Q: What does DFT-r2SCAN give for CoCl2·2H2O (Cmce)?
A: The magnetization M is 0.0 μB per atom.
In the lab, CoH4(ClO)2 (C2/m) shows a saturation moment per atom of 0.3333 μB (in a saturating field, 4 K, magnetization).

Q: What does DFT-r2SCAN give for CoF6LiPd (R3)?
A: The magnetization M is 0.2 μB per atom.

Q: What does DFT-PBE give for BLi3 (Fm-3m)?
A: The magnetization M is 0.0 μB per atom.

Task: estimate the DFT-r2SCAN result for BGa3H16Li4 (Cm).
Answer: magnetization M 0.0 μB per atom

Q: What does DFT-r2SCAN give for BaPtO3 (C2/m)?
A: The magnetization M is 0.0 μB per atom.

Q: What does r2SCAN+rVV10 give for Au2KSe4Tl (P4/m)?
A: The magnetization M is 0.0 μB per atom.

Q: What does DFT-r2SCAN give for O4TcZn2 (C2221)?
A: The magnetization M is 0.0 μB per atom.

Task: estimate the DFT-r2SCAN result for CuF6Mn2 (C2/m).
Answer: magnetization M 1.0 μB per atom